Compound, Space group, Case, Functional, Result, experiment
AgCNO, Pnnm, -, r2SCAN meta-GGA, CBM effective mass 0.77 m_0, -
Zr2RuPt3Si4, P-4m2, at 10 GPa, PBEsol+DMFT, largest local d moment surviving at long times in the paramagnet 0.048 μB; instantaneous d-shell moment (maximum over sites) 1.401 μB; quasiparticle mass renormalization 1.011, -
MoSn2S6, P-31m, -, rev-vdW-DF2, formation energy -0.54 eV per atom, -
TiSb4, Ibam, -, r²SCAN+D3(BJ), mass per unit volume 7.203 g/cm^3; average nearest-neighbor distance 2.850 Å; cell parameter a 6.837 Å; lattice parameter b 12.60 Å; cell parameter along the c axis 5.727 Å; avg. NN distance at the Sb site (2 neighbors) 2.859 Å, -
Mg4CdHgS6, P1, on the lattice of Mg4CdHgSe6, GLLB-SC, calculated E_gap 3.37 eV, -
CO2-III, Cmce, at 2 GPa, rVV10, volume 12.3 Å^3/atom, "CO2 (Pa-3) at ambient pressure: volume = 14.82 Å³/atom (150 K, diffraction)"
Ti5Ge2Si3, P2/m, -, LDA (VWN), electronic density of states near the Fermi level (within about 0.2 eV) 0.572 states/eV per atom, -
Zn3PbTe4, P-43m, on the lattice of Cd3PbTe4, GGA-PBEsol, longitudinal sound speed in the polycrystalline material 2.400 km s⁻¹; polycrystalline transverse sound velocity 1.214 km s⁻¹; Debye temperature from elastic wave velocities 121.3 K, -